δ-WN
functional: PET-MAD-S 1.6 (machine-learned potential)
c44: 91.45 GPa

Na2FCl (P4/mmm)
functional: PET-MAD-S 1.6 (machine-learned potential)
V/N: 18 Å3/atom

Sc2InAlO6 (R3), R3 ordering, 23% unlike pairs
functional: PBE
remark: doubtful: it includes the strain energy of another functional's geometry
E − E(R3 order, 46% unlike pairs): 9.265 meV per atom

CoPtNi2Si4 (Pm)
functional: SevenNet-l3i5 (machine-learned potential)
lowest optical phonon frequency at Γ (imaginary shown as negative): 94.84 cm⁻¹

Ba2ZrTiO6 (P4/mmm), -0.8% uniaxial strain along [001]
functional: PBE
V/N: 14 Å3/atom

WZrS3Se (P3m1), (0001)-plane biaxial strain: -2.4%
functional: r2SCAN+rVV10
remark: doubtful
density of states within about 0.2 eV of the Fermi energy: 0.192 states/eV per atom

CaF2 (Fm-3m)
functional: HSEsol
calculated minimum vertical band gap: 9.328 eV
expt.: smallest direct gap 11.7 eV (fluorite, single crystal, Γ15-Γ1 interband transition, above exciton peak, reflection spectra)

GaS (F-43m)
functional: r2SCAN+D3(BJ)-ATM
V/N: 24 Å3/atom
expt.: GaS (P63/mmc): volume 21.57 Å³/atom (diffraction)